| Formula | Symmetry | expt. | Functional | Average volume per atom [A^3/atom] |
|---|---|---|---|---|
| Br6KLuRb2 | #225 | - | r2SCAN+rVV10 | 37.9 |
| H2Na2SSe | #26 | - | r2SCAN | 23.6 |
| BCo2IrSc | #123 | - | r2SCAN | 12.5 |
| Mg4ZnGa2 | Cmcm | - | r2SCAN | 19.6 |
| CuGdS2 | #14 | volume = 18.79 Å³/atom (diffraction) | r2SCAN | 18.9 |
| n-decane (C10H22) | - | volume = 7.93 Å³/atom (150 K, diffraction) | r2SCAN+rVV10 | 7.2 |
| BiLi4S8Sc3 | #166 | - | r2SCAN | 18.9 |
| Ag5Ca | #191 | - | r2SCAN | 20.8 |
| CoHfY2 | #62 | - | r2SCAN | 23.6 |
| InLaTe2 | #166 | - | r2SCAN+rVV10 | 36.5 |
| Mg3Ni4Sn2 | #164 | - | r2SCAN | 14.8 |
| Pb3S6U | #14 | - | r2SCAN+rVV10 | 25.9 |
| Rh6TiZr | #194 | - | r2SCAN | 14.6 |
| In3NiPd2Y3 | #189 | - | r2SCAN | 21.1 |
| CaGaNi2 | #166 | - | r2SCAN | 17.8 |
| Hf5TiFe6 | Immm | - | r2SCAN | 14.9 |
| C14H18Cl4 | #14 | - | r2SCAN+rVV10 | 10.0 |
| MoN3Sr | #1 | - | r2SCAN | 14.3 |
| La3Zn22 | #141 | - | r2SCAN | 16.7 |
| ScPd2Pt5 | I4/mmm | - | r2SCAN | 15.4 |
| B2BaBe2CaF2O6 | #165 | - | r2SCAN | 10.9 |
| FeGeRh2 | #139 | - | r2SCAN | 13.5 |
| AgS4SrTe2 | #121 | - | r2SCAN | 24.3 |
| LaNi4Pt | #65 | - | r2SCAN | 14.9 |